Calculated properties

Within DFT-r2SCAN, cubic CaMgFe4 (#216) is found to have a shear modulus of 38 GPa and a Young's modulus of 99 GPa.

orthorhombic ZrGe2 (#63) was studied in DFT-r2SCAN, where its shear modulus equals 80 GPa and its Young's modulus equals 194 GPa.

Within r2SCAN+U, orthorhombic LiNiSnO4 (#74) is found to have a shear modulus of 65 GPa and a Young's modulus of 163 GPa.

Within r2SCAN+rVV10, 1T-GeS2 (#164) is found to have a shear modulus of 28 GPa and a Young's modulus of 68 GPa. In experiments on GeS2 (amorphous), the shear modulus is 6.06 GPa (glass, listed for glass transition range) and the Young's modulus is 20 GPa.

Within r2SCAN+rVV10, triclinic SiAsS (#2) is found to have a shear modulus of 13 GPa and a Young's modulus of 34 GPa.

Within DFT-r2SCAN, L12 Ni3Ge is found to have a shear modulus of 99 GPa and a Young's modulus of 257 GPa.

Within DFT-r2SCAN, Na2Mn2S3 (C2/c) is found to have a shear modulus of 19 GPa and a Young's modulus of 49 GPa.

Within r2SCAN+rVV10, LaRhGe2 (Cmcm) is found to have a shear modulus of 45 GPa and a Young's modulus of 118 GPa.

Within DFT-r2SCAN, Ti5MoN6 (P63/mmc) is found to have a shear modulus of 179 GPa and a Young's modulus of 449 GPa.

orthorhombic Sr2Si (Pnma) was studied in r2SCAN+rVV10, where its shear modulus equals 19 GPa and its Young's modulus equals 48 GPa.

Within DFT-r2SCAN, orthorhombic MnOs (#51) is found to have a shear modulus of 115 GPa and a Young's modulus of 291 GPa.

CaFe2O4-type SrY2O4 was studied in DFT-r2SCAN, where its shear modulus equals 68 GPa and its Young's modulus equals 173 GPa. In the lab, SrY2O4 (Pnma) shows a shear modulus of 64 GPa (polycrystal, 99% dense, ultrasonic pulse-echo) and a Young's modulus of 162 GPa (polycrystal, 298 K, 98.8% dense, ultrasonic pulse-echo).

orthorhombic YSc2Al (#71) was studied in DFT-r2SCAN, where its shear modulus equals 42 GPa and its Young's modulus equals 101 GPa.

Within DFT-r2SCAN, monoclinic PbTi2O6 (#12) is found to have a shear modulus of 65 GPa and a Young's modulus of 173 GPa.

Within r2SCAN+rVV10, tetragonal Cs2(N3)Cl (#127) is found to have a shear modulus of 10 GPa and a Young's modulus of 27 GPa.

Within DFT-r2SCAN, LiCuGe (P-6m2) is found to have a shear modulus of 38 GPa and a Young's modulus of 97 GPa.